compound & space group & system & measured & method & cell volume per atom [Å³ per atom] \\
\hline
NiFe$_{3}$Zr$_{8}$ & P422 & - & - & PET-OMat-S (machine-learned potential) & 18.7 \\
ordered Sr$_{0.5}$Ca$_{0.5}$Au & Amm2 & - & - & DFT-LDA & 25.5 \\
Ni$_{2}$HfSi$_{2}$ & I4/mmm & at 10 GPa & - & r2SCAN+rVV10 & 12.6 \\
CuIrHf & Cmcm & - & - & r²SCAN & 16.1 \\
CaO$_{2}$ & Cmcm & - & - & r²SCAN & 14.0 \\
ZnCu$_{2}$SiO$_{4}$ & C2/m & - & - & GGA-PBEsol & 10.3 \\
CdSe & R3m & - & CdSe (P63mc): volume = 28.05 Å³/atom (diffraction) & PET-OMAD-S+D3(BJ) (machine-learned potential) & 27.3 \\
Al$_{3}$P$_{2}$Bi & P-4m2 & - & - & GGA-PBEsol & 23.7 \\
Sn4Se3S & Cm & - & - & CHGNet 0.3.0 (machine-learned potential) & 32.7 \\
Cd$_{3}$BeTe$_{4}$ & I-42m & - & - & vdW-DF3-opt1 & 31.1 \\
Ga$_{2}$ZnPdCa & I-4m2 & - & - & PET-OMat-S (machine-learned potential) & 19.6 \\
BeCuGaSe3 & Cm & - & - & GGA-PBEsol & 19.9 \\